First-principles data

When Ir (Fm-3m) at ambient pressure is measured, the volume is 14.15 Å³/atom (diffraction). At the PBE level, fcc Ir [Fm3̄m, cubic] (external pressure of 12 GPa) shows a volume of 14.1 Å³ per atom.